K2CdFCl3 (space group Immm) was studied in r²SCAN, where its E_form equals -2.11 eV per atom.
Measurements on unstrained BAs (zincblende, F-43m) find a band gap of 1.82 eV. Within HSE, cubic BAs (space group F-43m) (+2% biaxial strain in the (110) plane, other dimensions held) is found to have a calculated Eg of 1.75 eV.
Within HSE, Y2PtAu (space group Fm-3m, #225) is found to have a calculated Eg of 0.00 eV.
MgZn2S3 (space group P31m, #157) was studied in HSE, where its calculated Eg equals 3.65 eV.
Sc4TeSe5 (space group C2) was studied in evGW0@PBEsol, where its calculated Eg equals 2.26 eV.
Within HSE06+D3, Hf2Cl4I3Br (space group P1) is found to have a calculated Eg of 3.47 eV.
Within GGA-PBEsol, Sc2Te2Se (space group Cc) is found to have a minimum optical phonon frequency ω_min at the Γ point (imaginary modes negative) of 54.52 1/cm.
Within GGA-PBEsol, LaNbAl4 (space group F-43m, #216) is found to have a bulk modulus K of 99 GPa.
Measurements on unstrained MgWO4 (wolframite, P2/c) find a band gap of 4.06 eV (direct, optical absorption). Within HSE, monoclinic MgWO4 ([100], [010] shear strain component = +2.25%) is found to have a calculated Eg of 4.87 eV.
Within GGA-PBEsol, Al5P4As (space group I-4m2, #119) (uniaxial strain ∥ [100]: -3.6%) is found to have a mean atomic volume of 20.6 Å^3/atom.
Within optB88-vdW, CaIn2Ge2 (space group P-3m1) is found to have an E_form of -0.30 eV per atom.
Ba2CN2BrI (space group Cm, #8) (P = 6 GPa) was studied in GGA-PBEsol, where its minimum optical phonon frequency ω_min at the Γ point (imaginary modes negative) equals 61.85 1/cm, its ε∞ (isotropic average) equals 4.128 and its n_avg (long-wavelength limit, mean over directions) equals 2.032.
In the lab, Ti2S (Pnnm) shows a volume of 14.72 Å³/atom (diffraction). Ti2S (space group P63/mmc, #194) was studied in mBEEF, where its mean atomic volume equals 15.9 Å^3/atom.
Within vdW-DF3-opt2, β-Y2Si2O7 ((100) in-plane biaxial strain of +1.5%) is found to have a calculated min. direct gap of 4.700 eV.
LiCaBN2 (space group I-4m2, #119) was studied in DFT-LDA, where its E_form equals -1.19 eV per atom.
Within SevenNet-l3i5 (machine-learned potential), GaAsS3Se (space group P1, #1) is found to have a mean atomic volume of 26.5 Å^3/atom.
Hf3ZrN (space group Pm-3m, #221) was studied in GGA-PBEsol, where its bulk modulus K equals 156 GPa.
VRu2 (space group Immm, #71) was studied in r²SCAN, where its DOS near EF (about ±0.2 eV) equals 1.292 states/eV per atom and its average band velocity magnitude at EF equals 3.426 10⁵ m/s.
As measured, unstrained YNbO4 (M fergusonite (monoclinic), C2/c) has a highest zone-centre phonon of 832 cm⁻¹ (Raman-active modes only, Raman spectroscopy). Within HISS, YNbO4 (space group P2/c) (+2.4% uniaxial strain along [100], other dimensions held) (remark: without LO-TO splitting) is found to have a maximum zone-center phonon frequency (no LO-TO splitting) of 830 1/cm.
Within DFT-LDA, Cd3AlB8 (space group P6/mmm) is found to have a mean atomic volume of 9.9 Å^3/atom.
Hf3Pb (space group Cmcm, #63) was studied in HSE, where its DOS near EF (about ±0.2 eV) equals 0.663 states/eV per atom.
Within HSE03, V6Mo3ZnRu2 (space group Immm, #71) is found to have a DOS near EF (about ±0.4 eV) of 0.471 states/eV per atom.
CaCu2 (space group Imma, #74) was studied in HSE, where its mean atomic volume equals 19.2 Å^3/atom.
HfPdCuIn (space group F-43m, #216) was studied in HSE, where its bulk modulus K equals 141 GPa.
Within r²SCAN, YSc4InN6 (space group P3m1) is found to have a minimum optical phonon frequency ω_min at the Γ point (imaginary modes negative) of 88.06 1/cm, an average κL at 300 K of 10.99 W/mK, a lattice thermal conductivity κ⊥ (normal to c) at 300 K of 12.80 W/mK and a mean κ_lat of the monoisotopic crystal at T = 300 K of 11.00 W/mK.
Within rVV10, Y3H3I2ClBr3 (space group Cm, #8) is found to have a mean atomic volume of 23.8 Å^3/atom.
Within TASK, AgGaSe2O8 (space group C2/m, #12) is found to have an effective mass of electrons of 0.50 m_0.
RbK3AuICl2 (space group Pm, #6) was studied in GGA-PBEsol, where its static εr equals 6.1.
Within LC-ωPBE, Rb4H2O2BrCl (space group Pm, #6) is found to have a calculated min. direct gap of 10.50 eV.
TiSi2C3 (space group I-4m2) (+1.5% uniaxial strain along [001]) was studied in r²SCAN, where its average strain perpendicular to the loading direction equals -0.419 %.
Within HSE, CaIrRuGe2 (space group I-4m2, #119) (with the lattice vectors of CaCoRuGe2) is found to have a minimum optical phonon frequency ω_min at the Γ point (imaginary modes negative) of 139.3 1/cm.
Within HSE, Cs5K3S2Se2 (space group Cm, #8) (uniaxial strain ∥ [100]: -2.4%) is found to have a calculated Eg of 2.79 eV.